Calculated properties

At the r2SCAN+SOC level, a (11-20)-oriented surface of Ti2CAs (R-3m) (7.9 Å thick) shows a density of states within about 0.2 eV of the Fermi energy of 0.361 states/eV per atom.
At the HSE06 level, Mo3IrPtAl3 (P3) shows a cell volume per atom of 15.0 Å³ per atom.
According to r2SCAN, a (110)-oriented surface of VRuCoGa (F-43m) (6.2 Å thick) (remark: doubtful) has a density of states within about 0.2 eV of the Fermi energy of 0.717 states/eV per atom, a spin polarisation in the vicinity of the Fermi level of -13.21 % and a maximum site-projected spin moment of 1.373 μ_B.
At the PBEsol level, silver indium telluride (P2_1) shows a cell volume per atom of 33.1 Å³ per atom. In the lab, AgInTe2 (I-42d) shows a volume of 33.02 Å³/atom (diffraction).
At the GAM level, Pt5In3 (Pbam) shows a calculated bandgap energy of 0.00 eV.
At the PBEsol level, a (11-20)-oriented surface of chromium nitride (P6_3/mmc) (6.6 Å thick) (remark: doubtful) shows a work function Φ of 4.43 eV.
According to WC, a neutral H vacancy (next to 1 S) in Cs2H2SSe (P1) (36-atom cell, from the pure elements) (remark: doubtful: it includes the strain energy of another functional's geometry) has a defect formation energy of 1.41 eV.
According to EAM (force field), Co2Pt2Cu5 (Imm2) has a cell volume per atom of 11.8 Å³ per atom.